First-principles data

formula	space group	system	method	remark	result	measured
Ni5Sn	R32	-	optB88-vdW	-	density of states within about 0.2 eV of the Fermi energy 1.300 states/eV per atom	-
CdZn2Te3	P31m	-	PET-OMat-S (machine-learned potential)	-	G$_{Hill}$ 18.21 GPa; polycrystalline Young's modulus (Hill) 47.30 GPa; C$_{11}$ 64.50 GPa; C$_{12}$ 30.14 GPa; C$_{13}$ 21.40 GPa; C$_{33}$ 77.84 GPa	-
orthorhombic ordered In$_{0.5}$Ga$_{0.5}$P$_{0.25}$As$_{0.75}$	Fmm2, no. 42	-	HSE06	-	calculated density 5.205 g/cm³; average nearest-neighbor distance 2.471 angstrom; length of lattice vector a 8.228 angstrom; lattice parameter b 8.252 angstrom; c-axis length 11.74 angstrom; mean interatomic distance between gallium and its 4 nearest neighbouring atoms 2.465 angstrom	-
tetragonal Pd$_{2}$MgCu$_{3}$	P4/mmm, no. 123	-	HSE06	-	ΔH$_{f}$ -0.23 eV atom⁻¹	-
tetragonal Al$_{3}$As$_{2}$Sb	I$\bar{4}$m2, no. 119	-4.5% biaxial (001) strain at constant perpendicular cell length	TASK	-	calculated lowest direct bandgap 2.220 eV	-
trigonal SbGa$_{3}$N$_{3}$As	P3m1, no. 156	-	rSCAN	doubtful: it includes the strain energy of another functional's geometry	ΔH$_{f}$ -0.01 eV atom⁻¹	-
trigonal ordered Na$_{0.5}$Li$_{0.5}$BeSb	P$\bar{3}$m1, no. 164	-	PBEsol	-	C$_{13}$ 13.44 GPa; C$_{33}$ 44.65 GPa; C$_{44}$ 13.40 GPa; Voigt-Reuss-Hill Poisson ratio ν$_{VRH}$ 0.230; longitudinal acoustic velocity (polycrystalline average) 4.190 km s⁻¹; aggregate shear-wave velocity V$_{S}$ 2.482 km s⁻¹	-
rhombohedral Lu$_{2}$Al$_{2}$GaN$_{5}$	R$\bar{3}$m, no. 166	-	PBEsol	-	atomic volume 10.5 Å³ per atom	-
trigonal Ba$_{2}$MgF$_{6}$	P$\bar{3}$m1, no. 164	-	mBEEF	-	atomic volume 14.7 Å³ per atom	-
HfNbWC2	R3m	-	r2SCAN	-	density of states within about 0.2 eV of the Fermi energy 0.271 states/eV per atom; orientationally averaged unscreened plasma frequency 4.368 eV; intraband plasma frequency ω$_{p}$ (E ∥ ab) 4.269 eV; intraband plasma frequency ω$_{p}$ (E ∥ c) 4.560 eV; product of resistivity and electron mean free path, averaged over directions 16.23 10⁻¹⁶ Ω m²; in-plane ρ$_{0}$ × λ (⊥ c) 16.52 10⁻¹⁶ Ω m²	-
tetragonal Mg$_{5}$Ti$_{3}$	I4/mmm, no. 139	-	PBEsol	-	density of states within about 0.2 eV of the Fermi energy 1.288 states/eV per atom; G$_{Hill}$ 24.91 GPa; polycrystalline Young's modulus (Hill) 66.04 GPa; C$_{11}$ 70.19 GPa; C$_{12}$ 61.54 GPa; C$_{13}$ 55.66 GPa	-
GeSb3	R-3m	-	SOGGA	doubtful: it relaxed to a cell whose proportions differ from the given one's by over 8%	ΔH$_{f}$ 0.07 eV atom⁻¹	-
rhombohedral Fe$_{7}$Co	R$\bar{3}$m, no. 166	-	LDA	-	net spin moment 2.22 Bohr magnetons per atom	-
monoclinic Cs$_{2}$Ga$_{2}$BiAsO	Cm, no. 8	-	revPBE0	-	calculated energy gap 1.58 eV	-
chalcopyrite silver thioaluminate	-	-	r²SCAN+D3(BJ)	-	total (electronic + ionic) dielectric constant 7.5	-
cubic InNbCu$_{4}$	F$\bar{4}$3m, no. 216	-	HSE06	-	density of states within about 0.2 eV of the Fermi energy 0.202 states/eV per atom; electron spin polarization in an energy window around E$_{F}$ 88.54 %; largest local magnetic moment (spin contribution) 1.689 μ_B	-
rhombohedral Sr$_{3}$VPO$_{8}$	R3m, no. 160	-	HSE06	-	calculated energy gap 5.63 eV	-
trigonal ordered Zn$_{0.5}$Hg$_{0.5}$Te	P3m1, no. 156	+3% biaxial (11$\bar{2}$0) strain at constant perpendicular cell length	SevenNet-l3i5 (machine-learned potential)	-	ΔE vs. the undeformed cell 15.08 meV/atom; average of the two in-plane principal stresses (tension taken as positive) 2.278 GPa	-
K2ThBr6	P-31m, no. 162	-	HSE06+D3(BJ)	-	atomic volume 37.7 Å³ per atom	-
NaSeO4	P-1	-	PBEsol	without LO-TO splitting	highest-frequency Γ mode without LO–TO splitting 932 cm-1	-
orthorhombic Sc$_{3}$Ir$_{2}$Cu	Cmmm, no. 65	-	MACE-MPA-0 (machine-learned potential)	-	lowest optical phonon frequency at Γ (imaginary shown as negative) 43.09 cm-1	-
BaSr3Ni4Si4	I4mm	+2.25% biaxial strain in the (100) plane, other dimensions held	PET-OMAD-S (machine-learned potential)	-	lowest optical phonon frequency at Γ (imaginary shown as negative) 38.82 cm-1	-
tetragonal SrHfPt	P4/nmm, no. 129	-	PBEsol	-	density of states within about 0.2 eV of the Fermi energy 0.866 states/eV per atom; G$_{Hill}$ 26.25 GPa; polycrystalline Young's modulus (Hill) 68.84 GPa; C$_{11}$ 124.7 GPa; C$_{12}$ 42.62 GPa; C$_{13}$ 41.76 GPa	-
rhombohedral Sc$_{4}$Zn$_{3}$Al	R$\bar{3}$m, no. 166	-	optPBE-vdW	-	density of states within about 0.2 eV of the Fermi energy 0.838 states/eV per atom	-
YZrPt4Al2	P-6m2	-	PET-OMat-S (machine-learned potential)	-	incompressibility 145 GPa	-
tetragonal Sr$_{2}$Cr$_{3}$As$_{2}$O$_{2}$	I$\bar{4}$m2, no. 119	-	PBEsol+SOC	-	density of states within about 0.2 eV of the Fermi energy 0.452 states/eV per atom; largest local magnetic moment (spin contribution) 3.093 μ_B; max. abs. orbital moment on a single atom 0.041 μ_B	Sr2Cr3As2O2 (I4/mmm): ordered moment = 3.34 μB (for Cr, neutron powder diffraction)
cubic Mg$_{6}$NPSb$_{2}$	Fm$\bar{3}$m, no. 225	-	WC	-	electron effective mass 0.18 m_e	-
tetragonal TiRu$_{4}$Al$_{3}$	P4/mmm, no. 123	-	LDA	doubtful: it includes the strain energy of another functional's geometry	ΔH$_{f}$ -0.68 eV atom⁻¹	-
tetragonal Zr$_{2}$SiAsTe$_{2}$	P$\bar{4}$m2, no. 115	+2.25% equibiaxial strain in (001)	r²SCAN+rVV10	-	density of states within about 0.2 eV of the Fermi energy 0.222 states/eV per atom; ΔE vs. the undeformed cell 12.26 meV/atom; average of the two in-plane principal stresses (tension taken as positive) 3.665 GPa	-
trigonal BaSr$_{2}$Mg$_{6}$N$_{6}$	P$\bar{3}$1m, no. 162	-	mBEEF	-	electron effective mass 0.54 m_e	-
cubic CuGeSb	P2$_{1}$3, no. 198	-	HSE06	-	calculated energy gap 0.00 eV	-
tetragonal Ti$_{3}$NbCN$_{3}$	P4/mmm, no. 123	-	r²SCAN+SOC	-	density of states within about 0.2 eV of the Fermi energy 0.388 states/eV per atom	-